Simulation summary

r²SCAN gives RuN2 (Pnnm) (+4.5% uniaxial strain along [001], other dimensions held) a mean NN distance of 1.574 angstrom, a minimum first-shell distance around N of 1.327 angstrom and a distance from N to its farthest first-shell neighbor of 1.327 angstrom. r²SCAN gives InGaPSb (R3m, no. 160) (uniaxial [0001] strain of +1.2%) an a of 4.242 angstrom, a c-axis lattice parameter of 42.46 angstrom, a density ρ of 5.079 g cm⁻³, a mean NN distance of 2.583 angstrom, a minimum first-shell distance around Ga of 2.540 angstrom and a distance from Ga to its farthest first-shell neighbor of 2.682 angstrom. PET-OMAD-S (machine-learned potential) gives the rubidium telluride RbTe (Pbam, no. 55) a bulk modulus of 15 GPa. optB88-vdW gives K2TiO3 (Imm2) a mh* (harmonic average over directions) of 2.442 m₀. r²SCAN gives intermetallic MgZrCu4 (F-43m, no. 216) a density of states within about 0.2 eV of the Fermi energy of 0.405 states/eV per atom, an intraband plasma frequency ωp (isotropic average) of 2.948 eV and a direction-averaged resistivity scaling figure of merit (ρ0λ) of 23.21 10⁻¹⁶ Ω m². PBEsol+SOC gives intermetallic Zr2InAl (Cmmm, no. 65) a density of states within about 0.2 eV of the Fermi energy of 0.723 states/eV per atom and a mean Fermi speed of 4.041 10⁵ m/s. mBEEF predicts that Cs4AuI2Cl (P2/m, no. 10) (remark: doubtful) has a mh* (harmonic average over directions) of 2.267 m₀. HSE06 predicts that intermetallic CaHg (Cmcm, no. 63) has a lowest Γ-point phonon frequency excluding acoustic modes (imaginary reported as negative) of 47.47 cm^-1. rMS-RPBEl gives CuAl4Si (R-3m) (remark: doubtful: it includes the strain energy of another functional's geometry) an enthalpy of formation of -0.01 eV per atom. HSE06 predicts that RbTlGeCl5Br (Imm2, no. 44) has a density ρ of 3.904 g cm⁻³, a mean NN distance of 2.605 angstrom, an a of 7.143 angstrom, a lattice constant b of 7.227 angstrom, a c-axis lattice parameter of 10.21 angstrom and a mean Rb–neighbor distance (12 nearest neighbors) of 3.605 angstrom. PBEsol gives intermetallic FeIr3 (P4/mmm, no. 123) ((001) in-plane biaxial strain of +2.25%) a c-axis lattice parameter of 3.847 angstrom, a density ρ of 19.16 g cm⁻³, a mean NN distance of 2.668 angstrom, a minimum first-shell distance around Ir of 2.668 angstrom, a distance from Ir to its farthest first-shell neighbor of 2.723 angstrom and a perpendicular strain ε⊥ along the (001) normal of -1.914 %. In the lab, unstrained FeIr3 (chengdeite, Pm-3m) shows a density of 19.3 g/cm³ (X-ray density). optB88-vdW predicts that In2TeSe (P4mm, no. 99) has a C13 of 24.81 GPa, a C33 of 33.27 GPa, a C44 of 9.87 GPa, a Poisson's ratio (Voigt–Reuss–Hill average) of 0.332, an isotropic aggregate VP of 2.949 km s⁻¹ and a transverse wave speed cT in a polycrystalline solid of 1.480 km s⁻¹. OFR2 gives full-Heusler ScCo2Sn (under an applied pressure of 10 GPa) a density of states within about 0.2 eV of the Fermi energy of 0.335 states/eV per atom, a mean Fermi speed of 4.541 10⁵ m/s, a DOS spin polarization near EF of 80.68 % and a largest atomic spin magnetic moment of 0.675 μB. In the lab, ScCo2Sn (Fm-3m) at ambient pressure shows an ordered moment of 0.55 μB (for Co, magnetization at 5 K). AM05 predicts that Sc5Nb2O12 (C2/m) has a density of states within about 0.4 eV of the Fermi energy of 0.064 states/eV per atom. PET-MAD-S 1.6 (machine-learned potential) gives Ba4As9P3 (P1, no. 1) a Hill-averaged shear modulus GH of 16.82 GPa, a VRH-averaged elastic modulus E of 43.37 GPa, a highest zone-center phonon frequency of the computed cell of 424.6 cm^-1, an energy of mixing ΔE_mix (reference states: BaP3 and BaAs3, both in space group P21/c) of 2.909 meV atom⁻¹, a Poisson's ratio (Voigt–Reuss–Hill average) of 0.289 and an isotropic aggregate VP of 3.411 km s⁻¹. r²SCAN gives IrTiCu6 (P4/mmm) a calculated band-gap energy of 0.00 eV. r²SCAN+D3(BJ) predicts that LaTeCl (Pmmn, no. 59) has a cell volume per atom of 37.3 Å^3/atom. PBEsol predicts that Al5P2As2Bi (R3m, no. 160) ((0001) in-plane biaxial strain of -0.5%) has a cell volume per atom of 23.2 Å^3/atom. SevenNet-l3i5 (machine-learned potential) gives InGa3PSb2As (Pmm2, no. 25) (uniaxial [001] strain of -3%) a strain energy Es of 3.803 meV atom⁻¹ and a uniaxial tensile stress (negative in compression) of -1.455 GPa. SG4 gives the cadmium magnesium selenide CdMg2Se3 (Immm, no. 71) an enthalpy of formation of -0.96 eV per atom. PBEsol gives the sodium thallium calcium sulfide NaTlCaS2 (C2/m, no. 12) a static k value of 16.1. r²SCAN predicts that AuIn2AsTe2 (I-4m2, no. 119) has a density ρ of 6.601 g cm⁻³, a mean NN distance of 2.700 angstrom, an a of 4.465 angstrom, a c-axis lattice parameter of 19.10 angstrom and a ⟨d⟩ from the Au site to its 4 NNs of 2.727 angstrom. rSCAN predicts that ScAlCO (R-3m, no. 166) (remark: doubtful: it includes the strain energy of another functional's geometry) has an enthalpy of formation of -1.98 eV per atom. PBEsol gives MgAgGaSe2S (P1, no. 1) a bulk modulus of 57 GPa.